{"formula": "B5PAs2Sb2", "sg": "Imm2, No. 44", "xc": "PET-OMAD-S (machine-learned potential)", "cell volume per atom [Å³ per atom]": 15}
{"formula": "AlNi12P3", "sg": "P4/mmm, No. 123", "xc": "HSE", "cell volume per atom [Å³ per atom]": 10}
{"formula": "Bi3SbSeTe5", "sg": "R3m, No. 160", "xc": "GFN1-xTB (tight binding)", "cell volume per atom [Å³ per atom]": 29}
{"formula": "Mo2ReSe4Te2", "sg": "P3m1, No. 156", "xc": "rev-vdW-DF2", "cell volume per atom [Å³ per atom]": 23}
{"formula": "Mg5Zr3", "sg": "I4/mmm", "case": "-1.5% biaxial strain in the (001) plane", "xc": "r²SCAN", "cell volume per atom [Å³ per atom]": 22}
{"formula": "ZnPd2Ca2", "sg": "Immm, No. 71", "xc": "GGA-PBEsol", "cell volume per atom [Å³ per atom]": 21}
{"formula": "Sn7Se6Te", "sg": "C2/m", "xc": "r²SCAN", "cell volume per atom [Å³ per atom]": 28}
{"formula": "Fe3Si2", "sg": "R-3m", "xc": "GGA-PBEsol", "cell volume per atom [Å³ per atom]": 12}
{"formula": "AuPO2", "sg": "Pm", "xc": "r2SCAN+D3(BJ)", "cell volume per atom [Å³ per atom]": 15}
{"formula": "RuZrTi2N4", "sg": "P-6m2, No. 187", "xc": "HSE12", "cell volume per atom [Å³ per atom]": 10}
{"formula": "In2BiLaO6", "sg": "Pmn21, No. 31", "xc": "MACE-MPA-0 (machine-learned potential)", "cell volume per atom [Å³ per atom]": 14}
{"formula": "delta′-Ti2N", "sg": "I41/amd", "xc": "DFT-LDA", "cell volume per atom [Å³ per atom]": 12, "experimental value": "volume = 12.58 Å³/atom (diffraction)"}
{"formula": "Pb2FeH6", "sg": "Fm-3m", "xc": "r²SCAN", "cell volume per atom [Å³ per atom]": 11}
{"formula": "PtHf3Se8", "sg": "P-3m1, No. 164", "case": "(0001) in-plane biaxial strain of -1.5%", "xc": "rev-vdW-DF2", "cell volume per atom [Å³ per atom]": 24}
{"formula": "Ir2FeHf", "sg": "P4/mmm, No. 123", "xc": "HSE", "remark": "doubtful: the cell isn't fully relaxed", "cell volume per atom [Å³ per atom]": 15}
{"formula": "C4H14Br2CoN2O6", "sg": "P21/c, No. 14", "xc": "HISS", "cell volume per atom [Å³ per atom]": 12}